Simulation summary

triclinic CdHgZnTe₃ (P1), As incorporated on the Te sublattice (site 1 of 6), 1 in 18 / PET-MAD-S 1.6+D3(BJ) (machine-learned potential) / substitution energy: 0.98 eV
orthorhombic Nb₂O₅ (Pbam) / MACE-MPA-0 (machine-learned potential) / formation energy: -2.66 eV/atom [experimental value: Nb2O5 (high-temperature form, P2/m): formation enthalpy = -454 kcal/mol (298 K)]
KCl, (110)-oriented slab, about 11 Å thick, with Ag for the outermost K / RPBE / electron affinity: 4.48 eV
trigonal HgZnS₂ (P3m1), (112̄0) face, 7.9 Å film / HSE06@PBE / electron affinity: 4.09 eV
MgO, (001)-oriented slab, about 10 Å thick, with Cu for the outermost Mg / DFT (PBEsol) / density of states within about 0.2 eV of the Fermi level: 0.491 states/eV per atom
rhombohedral Ge₃Si₃N₈ (R3), C incorporated on the N sublattice (next to 2 Ge and 1 Si), 1 in 16 / DFT (PBEsol) / net spin moment of the cell: 1 μB / largest spin moment on one atom: 0.380 μB
tetragonal Cs₂PdI₆ (I4/mmm), (100) face, 13.8 Å film / DFT (r2SCAN) / ionization potential: 6.17 eV
CsPbI₂Br perovskite (P4/mmm) / DFT (r2SCAN) / density: 4.681 g/cm³ / mean distance to the nearest neighbour: 3.324 Å / mean distance from Br to its 2 nearest neighbours: 2.961 Å / mean distance from I to its 2 nearest neighbours: 3.177 Å
monoclinic NaLaCd₄P₄ (P2/m), (100) face, 14.0 Å film / DFT (PBE) (remark: doubtful: it includes the strain energy of another functional's geometry) / surface energy: 0.41 J/m2
monoclinic Co₃Ni₃Sn₄TeS₃ (Cm) / DFT (PBEsol) / formation energy: -0.34 eV/atom
tetragonal Bi₂O₂Te (I4/mmm) / SevenNet-l3i5 (machine-learned potential) / volume: 20.8 Å³/atom
trigonal Pt₃NiAl₆ (P3m1), Cu incorporated on the Pt sublattice (site 2 of 3), 1 in 9 / DFT (PBEsol) / lattice constant a: 4.156 Å / lattice constant c: 10.18 Å / mean distance from the doped site to its 11 nearest neighbours: 2.663 Å / change in volume per atom: -0.554 %
monoclinic WReS₄ (Cm), two-dimensional structure, 1 layer / DFT (LDA) / work function: 4.61 eV
WZ InP, Ge incorporated on the P sublattice, 12.5% Ge / DFT (PBE) / lattice constant a: 4.208 Å / lattice constant c: 7.006 Å / mean distance from the doped site to its 4 nearest neighbours: 2.634 Å / change in volume per atom: 1.623 %
hexagonal MgPtHgSi (P6₃mc), Ag incorporated on the Hg sublattice, 1 in 8 / DFT (r2SCAN) / density of states within about 0.4 eV of the Fermi level: 0.312 states/eV per atom
Cd5STe4 (Cm), neutral S interstitial, 30-atom cell, from the pure elements / MACE-MPA-0 (machine-learned potential) / formation energy: 0.65 eV
hexagonal PtSTe (P6₃mc), two-dimensional structure, 2 layers / DFT (LDA) / density of states within about 0.2 eV of the Fermi level: 0.746 states/eV per atom
monoclinic Mg₄Zn₃O₇ (C2/m) / MACE-MPA-0 (machine-learned potential) / formation energy: -2.24 eV/atom
trigonal CdHg₃Zn₂Te₆ (P3m1), neutral vacancy on the Hg sublattice (site 1 of 3), 36-atom cell / DFT (PBEsol) (remark: doubtful) / net spin moment of the cell: 0.431 μB / largest spin moment on one atom: 0.043 μB
trigonal In₂GaAs₃ (P3m1), (112̄0) face, 8.4 Å film / DFT (PBE) (remark: doubtful: it includes the strain energy of another functional's geometry) / surface energy: 0.42 J/m2
In2Al3AsSb4 (Cm), neutral Sb vacancy (site 2 of 4), 30-atom cell, from the pure elements / PBE+D3(BJ) (remark: doubtful: it includes the strain energy of another functional's geometry) / formation energy: 3.14 eV
WMoSe4 (P-6m2), neutral Se vacancy (next to 3 W), 24-atom cell / PBE+D3(BJ) / calculated widest gap near the Fermi level: 0.547 eV / calculated gap between filled and empty levels: 0.547 eV [experimental value: Mo0.5W0.5Se2 (monolayer, P63/mmc): optical gap = 1.57 eV (monolayer, 300 K, photoluminescence)]
Mo3Se2S4 (P1), sheet, 2 layers / PBE+D3(BJ) / cleavage energy: 0.54 J/m2
wurtzite GaP, (112̄0) face, 3.8 Å film / HSE06@PBE / calculated band gap: 2.74 eV [experimental value: GaP (P63mc): band gap = 2.19 eV (nanostructure, film, 10 K, photoluminescence excitation)]
tetragonal Ga₂SbP (P4̄m2), Te incorporated on the P sublattice, 1 in 8 / DFT (PBEsol) / lattice constant a: 4.136 Å / lattice constant c: 5.805 Å / mean distance from the doped site to its 4 nearest neighbours: 2.754 Å / change in volume per atom: 3.232 %
cubic WAl₁₂ (Im3̄) / DFT (PBEsol) / density of states within about 0.4 eV of the Fermi level: 0.315 states/eV per atom
rhombohedral Sb₂SeTe₂ (R3̄m), two-dimensional structure, 2 layers / r2SCAN+D4 / electron affinity: 4.62 eV
cubic MgLiSn (F4̄3m), (110) face, 4.5 Å film / AM05 / surface energy: 0.50 J/m2
hexagonal CrSe (P6₃/mmc), (112̄0) face, 3.7 Å film / DFT (PBE) (remark: not the ground state; doubtful: it includes the strain energy of another functional's geometry) / surface energy: 0.32 J/m2
anti-CdI2-type Ti₂O, (112̄0) face, 7.4 Å film / DFT (PBE) / work function: 3.18 eV
orthorhombic TiTaAl₄ (Amm2), Ga incorporated on the Al sublattice (site 2 of 4), 1 in 24 / DFT (PBEsol) / lattice constant a: 3.969 Å / lattice constant b: 3.895 Å / lattice constant c: 12.15 Å / mean distance from the doped site to its 12 nearest neighbours: 2.797 Å / change in volume per atom: -0.111 %
Cr₂GaC MAX phase, (101̄0) face, 4.9 Å film / DFT (PBEsol) / magnetic moment: 0.41 μB/atom